formula & space group & case & theory & remark & result & measured \\
\hline
rhombohedral AlInN$_{2}$ & R-3m & +2.25% uniaxial deformation along [0001], cell otherwise fixed & GW (G₀W₀@PBEsol) & - & computed minimum direct energy gap 3.187 eV & Al0.5In0.5N (alloy, wurtzite, P63mc): optical gap 2.56 eV (film, sputtered on sapphire, degenerate n-type 10^20-10^21 cm-3, Burstein-Moss shifted) \\
monoclinic MoReS$_{3}$Se & Pm & +3% equibiaxial strain in (001) & PBE+D3(BJ) & - & atomic volume 18 Å^3/atom & - \\
ScPO4 & I-4 & - & PBEsol & - & atomic volume 22 Å^3/atom & ScPO4 (I41/amd): volume 10.50 Å³/atom (diffraction) \\
rhombohedral Ba$_{3}$W$_{2}$O$_{9}$ & R-3c & strained +2.25% in shear between [1-100] and [0001] & PET-OMAD-S (machine-learned potential) & - & elastic strain energy 0.286 meV/atom; τ$_{shear}$ 0.295 GPa & - \\
monoclinic RuNiGe$_{2}$ & P2$_{1}$ & +3% biaxial (010) strain at constant perpendicular cell length & PBE & doubtful & density of states N(E) averaged over approximately E$_{F}$ ± 0.2 eV 0.236 states/eV per atom & - \\
Ti$_{3}$S$_{5}$Se & - & freestanding sheet & PET-OMAD-S (machine-learned potential) & - & mean 2D Young's modulus 65.65 N/m & - \\
α-TiPt & - & - & PBEsol & - & enthalpy of formation -1.0 eV/atom & - \\
tetragonal KLaSn$_{2}$O$_{6}$ & P4/mmm & - & PBEsol & - & softest optical mode frequency at q = 0 (negative if unstable) 34.52 cm⁻¹ & - \\
GaAl & C2/m & +3% biaxial strain in the (001) plane & PBEsol & - & atomic volume 17 Å^3/atom & - \\
cubic tin diselenide & Pa-3 & - & MACE-MPA-0 (machine-learned potential) & doubtful: it includes the strain energy of another functional's geometry & enthalpy of formation -0.1 eV/atom & SnSe2 (P-3m1): formation enthalpy -124.7 kJ/mol, or -0.4308 eV/atom (298 K) \\
rhombohedral In$_{4}$TeSe$_{2}$S & R3m & -1.5% equibiaxial strain in (0001) & PBE+D3(BJ) & - & CBM effective mass 0.08 m_0 & - \\
cubic LiCNi$_{3}$ & Pm-3m & - & PBE & - & compression modulus 162 GPa & - \\
rhombohedral In$_{2}$TeSe & R3m & pressurized to 4 GPa & PBE+D3(BJ) & doubtful: the gap is so narrow that the bands may be inverted & CBM effective mass 0.06 m_0 & - \\
CsW2O6 & Fd-3m & -2% biaxial strain in the (001) plane & PET-OMat-S (machine-learned potential) & - & atomic volume 16 Å^3/atom & - \\
MgZn4CdO6 & P3m1 & -0.8% biaxial strain in the (0001) plane & PBE & - & computed energy band gap 0.4 eV & - \\
tetragonal Ca$_{3}$Hf$_{3}$Cd$_{2}$C$_{2}$ & P-4m2 & +3% biaxial (001) strain at constant perpendicular cell length & r2SCAN & - & average in-plane stress (tensile positive) 5.172 GPa & - \\
BaSb2O6 & P-31m & - & PBEsol & - & softest optical mode frequency at q = 0 (negative if unstable) 90.92 cm⁻¹; direction-averaged optical dielectric constant 3.488; n$_{∞}$ (orientational average) 1.868; signed birefringence (n$_{ε}$ − n$_{ω}$) -0.146 & - \\
Ti2NbVSi4 & Pmm2 & - & PET-OMat-S (machine-learned potential) & - & atomic volume 15 Å^3/atom & - \\
cubic potassium hexaiodoplatinate & - & - & PBE & - & CBM effective mass 0.34 m_0 & - \\
Sn4Se3Te & P4mm & on the lattice of Pb4Se3Te & LDA & doubtful: the gap is so narrow that the bands may be inverted & directional harmonic mean hole mass ⟨1/m$_{h}$*⟩⁻¹ 0.142 m_0 & - \\
monoclinic Ce$_{3}$ZrO$_{8}$ & C2/m & -1.5% equibiaxial strain in (100) & PET-OMat-S (machine-learned potential) & - & atomic volume 13 Å^3/atom & - \\
PbFI & - & sheet, -1.5% biaxial strain in its plane & r2SCAN & - & ionisation energy 6.8 eV & - \\
rhombohedral BiAlO$_{3}$ & R3m & - & revPBE & - & computed energy band gap 2.7 eV & - \\
trigonal Cd$_{2}$SSe & P3m1 & - & PET-OMAD-S (machine-learned potential) & without LO-TO splitting & highest optical phonon frequency at Γ 260 cm⁻¹ & - \\
double perovskite Gd$_{2}$CoMnO$_{6}$ & - & - & PBE+U & - & maximum local spin moment 6.850 Bohr magnetons & - \\
trigonal lithium indium telluride & P3m1 & - & PW91 & - & enthalpy of formation -0.6 eV/atom & - \\
Mo4GaSe4S4 & Cm & -0.75% uniaxial strain along [001] & PBEsol & - & longest Mo–X distance (X = first-shell neighbor) 2.915 Å; average strain perpendicular to the loading direction 0.220 % & - \\
C54-titanium disilicide & - & under uniaxial strain of -2.4% in the [010] direction & PBE & - & atomic volume 14 Å^3/atom & unstrained TiSi2 (Fddd): volume 14.14 Å³/atom (diffraction) \\
tetragonal HgZnTe$_{2}$ & P-4m2 & - & PBEsol & - & a 4.441 Å; c lattice constant 6.308 Å; mass per unit volume 6.957 g cm⁻³; average nearest-neighbor distance 2.687 Å; shortest center-to-vertex distance in the Zn coordination polyhedron 2.648 Å; longest Zn–X distance (X = first-shell neighbor) 2.648 Å & - \\
MgCu2 & I4/mmm & - & PBE & - & atomic volume 14 Å^3/atom & MgCu2 (Fd-3m): volume 14.42 Å³/atom (diffraction) \\
MgCdSe2 & P3m1 & - & LDA & - & mass per unit volume 4.637 g cm⁻³; average nearest-neighbor distance 2.566 Å; a 4.221 Å; c lattice constant 6.838 Å; average distance from the Se site to its 4 nearest neighbors 2.579 Å & - \\
Li2TaSbO6 & R3 & - & PBEsol & without LO-TO splitting & highest optical phonon frequency at Γ 847 cm⁻¹ & - \\